* barium tetrafluorostannate in P2₁: GGA-PBE D$_{calc}$ 4.652 g/cm3, unit-cell parameter a 4.691 Å, unit-cell parameter b 5.851 Å, conventional-cell β 95.92 °, mean distance d$_{avg}$ of the 6 nearest atoms from the Ba site 2.710 Å; vs observed: BaSnF4 (tetragonal, P4/nmm): density = 5.15 g/cm³ (X-ray density)
* δ-GaSe in P63mc: PBE+D3(BJ) (remark: without LO-TO splitting) maximum zone-center phonon frequency (no LO-TO splitting) 303 1/cm; vs observed: GaSe (ε, P-6m2): highest zone-centre phonon = 307.8 cm⁻¹ (298 K, A1' mode, Raman)
* GaAl$_2$PAs$_2$ in P3m1, -1.5% uniaxial strain along [0001]: GFN1-xTB (tight binding) V/N 22 Å3/atom
* GeSi$_7$C$_8$ in R3m: GFN1-xTB (tight binding) harmonic average of the effective mass of holes over crystal directions 0.849 m0
* Hg$_2$SSe in Cm: r²SCAN (remark: doubtful) formation energy -0.2 eV/atom
* AuAlAsI in R3m, +0.8% biaxial strain in the (0001) plane: GGA-PBE unit-cell parameter a 4.214 Å, cell parameter along the c axis 22.42 Å, D$_{calc}$ 6.150 g/cm3, ⟨d$_{NN}$⟩ 2.512 Å, minimum first-shell distance around Au 2.417 Å, largest Au–ligand distance in the first coordination shell 2.417 Å
* MgZnO$_2$ in R3m, -2.25% biaxial strain in the (10-10) plane: PET-OMAD-S (machine-learned potential) frequency of the lowest Γ-point optical mode (negative values denote imaginary frequencies) 113.0 1/cm
* Sn$_4$S$_7$Se in R3m: GGA-PBE calculated energy band gap 1.0 eV
* CsVAs2Te7 in C2: vdW-DF-C09 (remark: doubtful: it includes the strain energy of another functional's geometry) formation energy 0.0 eV/atom
* H2O in P42nm: LDA energy relative to the C2221 phase 28.41 meV/atom
* NiO (nickel oxide) in R$\bar{3}$m, +1.5% biaxial strain in the (0001) plane: GGA-PBE magnetic moment 0.0 μB/atom
* Cu$_2$TlInSe$_4$ in I$\bar{4}$, +1.2% uniaxial strain along [001]: GGA-PBE average transverse strain -0.468 %
* PbSiGe$_2$ in P$\bar{4}$m2, P222 order: PET-OMAD-S (machine-learned potential) V/N 26 Å3/atom
* SnHfSiO$_6$ in P2, +1.5% uniaxial strain along [010]: LDA largest O–ligand distance in the first coordination shell 1.920 Å, average transverse strain -0.694 %
* Ga$_3$Al$_2$As$_4$Sb in R3m: GGA-PBEsol calculated energy band gap 0.0 eV
* Co$_2$ZrWO$_8$ in Amm2: r2SCAN+rVV10 (remark: not the ground state; doubtful: it includes the strain energy of another functional's geometry) formation energy -2.0 eV/atom
* rhombohedral antimony in R$\bar{3}$m, +2.4% biaxial strain in the (0001) plane: GGA-PBE (remark: without LO-TO splitting) maximum zone-center phonon frequency (no LO-TO splitting) 135 1/cm; vs observed: unstrained Sb (R-3m): highest zone-centre phonon = 150.8 cm⁻¹ (single crystal, 290 K, femtosecond pump-probe reflectivity)
* Ga5PAs4 in I-4m2: LAK calculated energy band gap 1.3 eV; vs observed: GaP0.2As0.8 (alloy, F-43m): band gap = 1.67 eV (polycrystal, 1e+17 carriers per cm³, 300 K, direct, electroreflectance)
* SrSnS$_3$ in P6$_3$mc: MACE-MPA-0 (machine-learned potential) frequency of the lowest Γ-point optical mode (negative values denote imaginary frequencies) -108.9 1/cm
* BaSrTi2O6 in Fm-3m: PET-OMat-S (machine-learned potential) (remark: doubtful: the cells may differ in a second way, such as a distortion that only some of them made, so their differences needn't come from the stated change) relative energy vs. Amm2 ordering 12.13 meV/atom
* Mn2Fe5 in R-3m: GGA-PBE (remark: doubtful) calculated energy band gap 0.0 eV
* Ni$_2$Ge (dinickel germanide) in P6$_3$/mmc: GGA-PBEsol electronic density of states near the Fermi level (within about 0.2 eV) 0.596 states/eV per atom
* BaAgAs in P6$_3$/mmc, -3% biaxial strain in the (10-10) plane: r²SCAN strain energy 17.57 meV/atom, average in-plane stress (tensile positive) -3.440 GPa
* Zn$_5$Sn in R32, at 15 GPa: GGA-PBEsol electronic density of states near the Fermi level (within about 0.2 eV) 0.299 states/eV per atom